Computed values

Within rev-vdW-DF2, MgAg2C2O6 (P-3) (remark: doubtful) is found to have a directionally averaged hole effective mass (harmonic mean) of 2.188 m0.
Sc₆BC (P2/m) was studied in MACE-MPA-0 (machine-learned potential), where its cell volume per atom equals 20.3 Å³/atom.
Within DFT-r2SCAN, Ba₂PtCu intermetallic (Amm2) is found to have a formation energy of -0.47 eV atom⁻¹.
Ti₃Au intermetallic (P4/mmm) was studied in OFR2, where its cell volume per atom equals 16.7 Å³/atom. Experiment gives Ti3Au (Pm-3m) a volume of 17.83 Å³/atom (diffraction).
Within r²SCAN+SOC, Hf₃Al intermetallic (Pm-3n) is found to have a cell volume per atom of 20.4 Å³/atom.
Within PET-OMat-S (machine-learned potential), copper beryllium selenide (CuBeSe₂) (I-42d) (under uniaxial strain of +1% in the [110] direction, other dimensions fixed) is found to have a total energy per atom referenced to zero strain of 0.584 meV/atom and an applied uniaxial stress (σ > 0 for tension) of 0.999 GPa.
MnCo intermetallic (Pm-3m) was studied in WC, where its near-Fermi-level density of states (DOS, window half-width ≈ 0.2 eV) equals 0.845 states/eV per atom, its average Fermi velocity equals 3.366 10⁵ m/s, its spin polarisation in the vicinity of the Fermi level equals 82.42 % and its highest spin magnetic moment among all atomic sites equals 2.691 μ_B.
Au2PbSb (P4/mmm) was studied in DFT-HSE06, where its formation energy equals 0.01 eV atom⁻¹.
barium strontium scandium oxide (BaSrSc₄O₈) (P-31m) was studied in DFT-r2SCAN, where its formation energy equals -3.48 eV atom⁻¹.
Within DFT-r2SCAN, Ni3Te4 (C2/m) is found to have a cell volume per atom of 20.3 Å³/atom.
Within PBEsol+DMFT, V₂Re₂S₃Te₅ (P3m1) (same cell size and shape as Mo₂Re₂S₃Te₅) is found to have a max. long-lived d moment (PM state) of 0.862 μ_B, a largest instantaneous d-electron local moment of 2.055 μ_B and a quasiparticle mass enhancement 1/Z of 1.449.
Within DFT-r2SCAN, K₂HgSiSe₄ (I-42m) (same cell size and shape as K₂HgGeSe₄) is found to have a directionally averaged hole effective mass (harmonic mean) of 1.182 m0, a G_VRH of 11.83 GPa, a Hill-averaged Young's modulus of 30.31 GPa, an elastic stiffness coefficient c11 of 38.43 GPa and an elastic stiffness coefficient c12 of 13.55 GPa.
C10H12Br2CuN4O2 (P-1) was studied in rVV10, where its highest spin magnetic moment among all atomic sites equals 0.484 μ_B.
Within DFT-PBEsol, beryllium zinc selenide (BeZnSe₂) (Cm) (remark: doubtful: it relaxed to a cell whose proportions differ from the given one's by over 8%) is found to have an energy relative to the Cm ordering of 22.54 meV/atom.
magnesium zirconium nitride (MgZr₄N₅) (I4/m) was studied in PET-OMat-S (machine-learned potential) (remark: without LO-TO splitting), where its highest Γ-point phonon frequency equals 517 cm⁻¹.
Within DFT-r2SCAN, Ti₆Fe₅Al intermetallic (Immm) (P = 12 GPa) is found to have a lattice parameter a of 4.123 Å, a b of 5.868 Å, a cell length c of 12.37 Å, a mass per unit volume of 6.587 g/cc, a nearest-neighbor distance averaged over all atoms of 2.500 Å and a shortest Fe nearest-neighbour distance of 2.490 Å.
ordered W₀.₅Mo₀.₅Pd₂ (P4/mmm) (+4.5% [001]/[110] shear strain) was studied in MVS, where its near-Fermi-level density of states (DOS, window half-width ≈ 0.2 eV) equals 0.718 states/eV per atom.
Within DFT-r2SCAN, NbCo2NiSi5 (P3m1) (+1% uniaxial strain along [1-100]) is found to have a lattice parameter a of 3.854 Å, a cell length c of 9.501 Å, a mass per unit volume of 5.606 g/cc, a nearest-neighbor distance averaged over all atoms of 2.316 Å, a shortest Si nearest-neighbour distance of 2.274 Å and a d_max from Si to its first coordination shell of 2.798 Å.
Within optPBE-vdW, TaW₃Ni₂ intermetallic (Cmmm) is found to have a near-Fermi-level density of states (DOS, window half-width ≈ 0.2 eV) of 0.697 states/eV per atom.
Within B3LYP, InGa3P2As2 (R3m) is found to have a calculated bandgap of 1.27 eV.
MoZn intermetallic (I4/mmm) ((100) plane strained biaxially by +2%) was studied in optPBE-vdW, where its near-Fermi-level density of states (DOS, window half-width ≈ 0.2 eV) equals 0.402 states/eV per atom.
Within DD-r²SCANH, Nb2Co2SiGe (P-4m2) (+1.2% uniaxial strain along [001]) is found to have a calculated E_g^dir of 1.759 eV.
Within HSE06+D3, Ga2TeS (P3m1) (P3m1 order with 33% unlike pairs) is found to have a calculated bandgap of 0.55 eV.
Within WC, ZrPo (P63/mmc) is found to have a cell volume per atom of 26.1 Å³/atom. As measured, it has a volume of 24.30 Å³/atom (diffraction).
C₆H₆Cl₂N₂O (P-1) was studied in N12, where its effective mass of electrons equals 4.32 m0.
Within HISS, C₁₀H₈N₂S (P-1) (P = 4.5 GPa) is found to have an effective mass of electrons of 2.16 m0.
Within DFT (LDA), WCo₃Al₂ intermetallic (P4/mmm) is found to have a power reflection coefficient at 589 nm of 56.77 %, an index of refraction n for 589 nm light of 3.273, an imaginary part of the refractive index at 589 nm of 3.467, an index of refraction n for 193 nm light of 1.648 and an imaginary part of the refractive index at 193 nm of 2.371.
Within HSE06+D3(BJ), C₅H₁₃N₃O₃ (P-1) ((001) plane strained biaxially by +2%) is found to have a calculated E_g^dir of 5.760 eV, a total energy per atom referenced to zero strain of 0.783 meV/atom and a mean in-plane stress σ_∥ (positive = tensile) of 0.627 GPa.
K2Se5 (C2/m) was studied in DFT-PBEsol, where its effective mass of electrons equals 0.25 m0.
magnesium tungsten selenide (MgW₅Se₈) (F-43m) was studied in DFT-HSE06 (remark: doubtful: it includes the strain energy of another functional's geometry), where its formation energy equals -0.05 eV atom⁻¹.
Ga3N2As (R32) was studied in rVV10, where its directionally averaged hole effective mass (harmonic mean) equals 1.849 m0.
Ta₂Mn₃Au intermetallic (P6₃/mmc) was studied in DFT-r2SCAN, where its bulk modulus B equals 259 GPa.